When La4Se3S (Pm-3m) is calculated with LDA, the shear modulus (VRH average) is 35.03 GPa, the VRH Young's modulus is 92.58 GPa, the C11 is 213.4 GPa, the C12 is 22.83 GPa, the C44 is 15.17 GPa and the ν (Hill average) is 0.321.
When In2GaAlSb4 (R3m) is calculated with PBEsol, the shear modulus (VRH average) is 23.60 GPa, the VRH Young's modulus is 60.61 GPa, the C11 is 81.17 GPa, the C12 is 31.91 GPa, the C13 is 26.38 GPa and the C33 is 89.11 GPa.
When Zr3N4 (C2/m) is calculated with PET-OMAD-S (machine-learned potential), the shear modulus (VRH average) is 113.8 GPa, the VRH Young's modulus is 283.9 GPa, the ν (Hill average) is 0.248, the longitudinal sound velocity v_l (polycrystalline) is 7.595 km/s, the polycrystalline transverse sound velocity is 4.397 km/s and the elastic Debye temperature θ_D is 613.4 K. When Zr3N4 (Pnma) is measured, the Young's modulus is 171.5 GPa (film, mean of five paired hardness and modulus readings).
When Cd₅PbSe₆ (C2/m, #12) is calculated with PBEsol, the shear modulus (VRH average) is 30.27 GPa, the VRH Young's modulus is 78.91 GPa, the maximum phonon frequency at Γ (simulation cell) is 165.6 1/cm, the formation energy referenced to the Fm-3m phases of PbSe and CdSe is -9.971 meV atom⁻¹, the ν (Hill average) is 0.303 and the longitudinal sound velocity v_l (polycrystalline) is 3.803 km/s.
When MgHgSn₂As₄ (I-4, #82) is calculated with PET-OMat-S (machine-learned potential), the shear modulus (VRH average) is 21.22 GPa, the VRH Young's modulus is 54.97 GPa, the maximum phonon frequency at Γ (simulation cell) is 269.1 1/cm, the formation energy referenced to the I-42d phases of HgSnAs₂ and MgSnAs₂ is 3.269 meV atom⁻¹, the ν (Hill average) is 0.295 and the longitudinal sound velocity v_l (polycrystalline) is 3.672 km/s.
When Ta₅Mo (Cmmm, #65) is calculated with PET-OMAD-S (machine-learned potential), the shear modulus (VRH average) is 43.55 GPa, the VRH Young's modulus is 121.3 GPa, the ν (Hill average) is 0.393, the longitudinal sound velocity v_l (polycrystalline) is 3.919 km/s, the polycrystalline transverse sound velocity is 1.645 km/s and the elastic Debye temperature θ_D is 214.5 K.
We ran PBEsol on Li₃AsO₄ (I-42m, #121) and found that its shear modulus (VRH average) is 37.43 GPa, its VRH Young's modulus is 95.04 GPa, its C11 is 98.40 GPa, its C12 is 49.81 GPa and its C13 is 57.00 GPa.
We ran PET-OMat-S (machine-learned potential) on Er₂SbSe (R-3m, #166) and found that its shear modulus (VRH average) is 33.85 GPa, its VRH Young's modulus is 86.65 GPa, its C11 is 108.0 GPa, its C12 is 35.08 GPa, its C13 is 52.83 GPa and its C33 is 93.35 GPa.
When MnZn3Se4 (P-42m) is calculated with MACE-MPA-0 (machine-learned potential), the shear modulus (VRH average) is 20.50 GPa, the VRH Young's modulus is 54.67 GPa, the maximum phonon frequency at Γ (simulation cell) is 235.2 1/cm, the ν (Hill average) is 0.333, the longitudinal sound velocity v_l (polycrystalline) is 4.102 km/s and the polycrystalline transverse sound velocity is 2.051 km/s.
We ran MACE-MPA-0 (machine-learned potential) on Cu2FeCl4 (I-42m) and found that its shear modulus (VRH average) is 8.00 GPa, its VRH Young's modulus is 20.79 GPa, its maximum phonon frequency at Γ (simulation cell) is 275.3 1/cm, its ν (Hill average) is 0.299, its longitudinal sound velocity v_l (polycrystalline) is 2.909 km/s and its polycrystalline transverse sound velocity is 1.558 km/s.
When Fe₃GaSb₂ (P6/mmm, #191) is calculated with MACE-MPA-0 (machine-learned potential), the shear modulus (VRH average) is 57.64 GPa, the VRH Young's modulus is 146.7 GPa, the C11 is 174.6 GPa, the C12 is 84.14 GPa, the C13 is 54.69 GPa and the C33 is 233.9 GPa.
When NaSrCdBi (F-43m, #216) is calculated with SevenNet-0 (machine-learned potential), the shear modulus (VRH average) is 3.67 GPa, the VRH Young's modulus is 10.49 GPa, the C11 is 26.66 GPa, the C12 is 23.60 GPa, the C44 is 6.50 GPa and the ν (Hill average) is 0.429.
We ran Stillinger-Weber (force field) on Cd4STeSe2 (Pc) and found that its shear modulus (VRH average) is 29.70 GPa, its VRH Young's modulus is 74.91 GPa, its maximum phonon frequency at Γ (simulation cell) is 345.5 1/cm, its formation energy referenced to the Pmn21 phases of Cd₄SSe₃ and Cd₄STe₃ is 6.751 meV atom⁻¹, its ν (Hill average) is 0.261 and its longitudinal sound velocity v_l (polycrystalline) is 4.047 km/s.
We ran PBEsol on BaHfS₃ (C2/m, #12) and found that its shear modulus (VRH average) is 18.33 GPa, its VRH Young's modulus is 48.40 GPa, its ν (Hill average) is 0.320, its longitudinal sound velocity v_l (polycrystalline) is 3.521 km/s, its polycrystalline transverse sound velocity is 1.810 km/s and its elastic Debye temperature θ_D is 207.9 K.
We ran PET-OMat-S (machine-learned potential) on HfTiSi (Fmmm) and found that its shear modulus (VRH average) is 91.96 GPa, its VRH Young's modulus is 224.7 GPa, its ν (Hill average) is 0.222, its longitudinal sound velocity v_l (polycrystalline) is 5.616 km/s, its polycrystalline transverse sound velocity is 3.358 km/s and its elastic Debye temperature θ_D is 428.0 K.
We ran PBEsol on Pb₆SnS₇ (R-3m, #166) and found that its shear modulus (VRH average) is 33.15 GPa, its VRH Young's modulus is 83.92 GPa, its C11 is 101.7 GPa, its C12 is 30.81 GPa, its C13 is 46.44 GPa and its C33 is 86.32 GPa.
We ran SevenNet-0 (machine-learned potential) on InGa₂AlN₂As₂ (Cm, #8) (remark: doubtful: it relaxed to a cell whose proportions differ from the given one's by over 8%) and found that its shear modulus (VRH average) is 17.16 GPa, its VRH Young's modulus is 46.96 GPa, its ν (Hill average) is 0.368, its longitudinal sound velocity v_l (polycrystalline) is 3.940 km/s, its polycrystalline transverse sound velocity is 1.798 km/s and its elastic Debye temperature θ_D is 230.4 K.
We ran PET-OMAD-S (machine-learned potential) on In₅AsSb₄ (I-4m2, #119) and found that its shear modulus (VRH average) is 19.91 GPa, its VRH Young's modulus is 51.78 GPa, its C11 is 73.71 GPa, its C12 is 18.45 GPa, its C13 is 36.04 GPa and its C33 is 60.90 GPa.
When CaCuAs (P6₃/mmc, #194) is calculated with PBEsol, the shear modulus (VRH average) is 47.79 GPa, the VRH Young's modulus is 117.0 GPa, the C11 is 178.1 GPa, the C12 is 52.19 GPa, the C13 is 34.03 GPa and the C33 is 85.08 GPa.
When BaLaZnNbO₆ (P1, #1) is calculated with SevenNet-0 (machine-learned potential), the shear modulus (VRH average) is 44.32 GPa, the VRH Young's modulus is 118.8 GPa, the ν (Hill average) is 0.340, the longitudinal sound velocity v_l (polycrystalline) is 5.352 km/s, the polycrystalline transverse sound velocity is 2.634 km/s and the elastic Debye temperature θ_D is 367.2 K.
We ran r²SCAN on HfRu₂Ge (Fm-3m, #225) and found that its shear modulus (VRH average) is 113.8 GPa, its VRH Young's modulus is 294.0 GPa, its C11 is 410.7 GPa, its C12 is 148.4 GPa, its C44 is 103.5 GPa and its ν (Hill average) is 0.292.
We ran Stillinger-Weber (force field) on Cd₆HgSe₃Te₄ (R3m, #160) and found that its shear modulus (VRH average) is 22.43 GPa, its VRH Young's modulus is 58.01 GPa, its C11 is 78.73 GPa, its C12 is 31.71 GPa, its C13 is 29.28 GPa and its C33 is 82.67 GPa.
We ran PBEsol on BaCdOS (P6₃mc, #186) and found that its shear modulus (VRH average) is 21.97 GPa, its VRH Young's modulus is 58.36 GPa, its C11 is 96.08 GPa, its C12 is 51.45 GPa and its C13 is 41.66 GPa.
When Ti₄Al₃ (P6/mmm, #191) is calculated with PET-MAD-S 1.6 (machine-learned potential), the shear modulus (VRH average) is 83.28 GPa, the VRH Young's modulus is 198.7 GPa, the C11 is 218.7 GPa, the C12 is 45.28 GPa, the C13 is 57.99 GPa and the C33 is 209.9 GPa.